Computed values

Task: estimate the vdW-DF2 result for a neutral In vacancy (site 2 of 2) in Sc2In3GaN6 (C2/m) (36-atom cell, from the pure elements) (remark: doubtful: it includes the strain energy of another functional's geometry).
Answer: formation energy 1.8 eV

Q: What does HSE06 give for a substitutional Fe impurity at the Al site (2-fold site) in BaNi2Al9 (P6/mmm) (1 in 18)?
A: The substitution energy is 0.4 eV.

Task: estimate the LMBJ result for a neutral vacant Zn site in CdZnI4 (P-4m2) (24-atom cell).
Answer: calculated maximum gap around the Fermi energy 2.294 eV and calculated gap between the highest occupied and lowest unoccupied levels 0.862 eV

Task: estimate the PBEsol result for the (100) AgIn5Sb surface (I4mm) (4.9 Å film).
Answer: mean NN distance 3.073 Å and minimum nearest-neighbour distance 2.797 Å

Q: What does HSE06 give for In2Al6SnSb7 (Imm2) (far pair) (remark: doubtful: the cells may differ in a second way, such as a distortion that only some of them made, so their differences needn't come from the stated change)?
A: The calculated maximum gap around the Fermi energy is 0.928 eV.

Task: estimate the r2SCAN+D3(BJ) result for a (010) film of Al2BAs3 (about 11 Å thick (on the ordered crystal's own axes), with P for the outermost As).
Answer: EA 4.0 eV

Task: estimate the HSE06 result for the neutral Br self-interstitial in CsSn2Br5 (Fmmm) (32-atom cell).
Answer: calculated maximum gap around the Fermi energy 2.675 eV and calculated gap between the highest occupied and lowest unoccupied levels 0.000 eV
Measurements on undoped CsSn2Br5 (I4/mcm) find a band gap of 3.3 eV (powder, diffuse reflectance).

Task: estimate the PBEsol result for the (110) MnAu8Cu2 surface (C2/m) (7.7 Å film).
Answer: mean NN distance 2.650 Å, film thickness (nucleus to nucleus) 7.071 Å and minimum nearest-neighbour distance 2.618 Å

Q: What does r2SCAN give for a substitutional Zr impurity at the Ta site in K3ScTa2O9 (P-3m1) (1 in 6)?
A: The lattice parameter a is 5.763 Å, the c is 7.068 Å, the average of the 6 shortest interatomic distances from the doping site is 2.086 Å and the lattice volume change on a per-atom basis is 1.567 %.

Q: What does rev-vdW-DF2 give for Al5B2N7 (R3m)?
A: The calculated maximum gap around the Fermi energy is 2.789 eV and the calculated gap between the highest occupied and lowest unoccupied levels is 2.789 eV.

Task: estimate the PET-OMAD-S (machine-learned potential) result for RbNa4I5 (C2/m).
Answer: wavenumber of the lowest-lying optical phonon at the Brillouin zone centre (negative if imaginary) 32.30 cm⁻¹

Task: estimate the r2SCAN+SOC result for the (101) surface of CuAl2Se4 (I-42m) (9.5 Å film).
Answer: electronic DOS in a window of about ±0.2 eV centered on the Fermi energy 0.745 states/eV per atom

Q: What does r2SCAN+SOC give for the (110) surface of Mg3IrAu2 (P4/mmm) (6.6 Å film) (remark: doubtful)?
A: The electronic DOS in a window of about ±0.2 eV centered on the Fermi energy is 0.389 states/eV per atom.

Q: What does r2SCAN+SOC give for a substitutional B impurity at the C site in Hf4C2AsTe (P-6m2) (1 in 8)?
A: The electronic DOS in a window of about ±0.4 eV centered on the Fermi energy is 0.342 states/eV per atom.

Task: estimate the PBEsol+SOC result for MgVO3 (Cmcm).
Answer: maximum local spin moment 0.994 μB and largest absolute orbital contribution to an atom's magnetic moment 0.024 μB

Task: estimate the PBEsol result for K2AsPH2 (P1) (remark: doubtful).
Answer: directional harmonic mean hole mass ⟨1/mh*⟩⁻¹ 1.997 m_e

Q: What does mBEEF give for a substitutional Co impurity at the Pt site (next to 4 Al, 4 Ni and 4 Pt) in Pt4Ni3Al2 (C2/m) (1 in 16) (remark: doubtful: the cells may be in different spin or electronic states, so their differences needn't come from the stated change)?
A: The electronic DOS in a window of about ±0.4 eV centered on the Fermi energy is 0.614 states/eV per atom.

Task: estimate the r2SCAN+rVV10 result for a neutral vacant Li site in Li2BaMnV2O8 (P-3) (42-atom cell, from the pure elements) (remark: doubtful: it includes the strain energy of another functional's geometry).
Answer: formation energy 3.4 eV

Q: What does HSE06 give for a substitutional Zr impurity at the Nb site in NbGaF6 (R-3) (1 in 4)?
A: The maximum local spin moment is 0.193 μB.

Task: estimate the rVV10 result for Sn substituting for Se in cinnabar-type HgSe (P3221) (1 in 12).
Answer: substitution energy 1.1 eV

Task: estimate the r2SCAN result for the (001) surface of Ti3V2N4 (C2/m) (18.6 Å film).
Answer: mean NN distance 2.001 Å, film thickness (nucleus to nucleus) 16.91 Å and minimum nearest-neighbour distance 1.886 Å

Task: estimate the HSE06 result for Mn substituting for Ca in CaF2 (Fm-3m) (1 in 8).
Answer: calculated maximum gap around the Fermi energy 6.981 eV, calculated gap between the highest occupied and lowest unoccupied levels 6.981 eV, total spin moment per cell 5 μB and maximum local spin moment 4.619 μB
When undoped CaF2 (Fm-3m) is measured, the band gap is 11.8 eV.

Task: estimate the TASK result for the (110) AgBO2 surface (I-42d) (11.5 Å film).
Answer: calculated direct band gap 2.534 eV

Q: What does HSE06 give for Pt substituting for V in V (Im-3m) (12.5% Pt)?
A: The electronic DOS in a window of about ±0.4 eV centered on the Fermi energy is 0.761 states/eV per atom.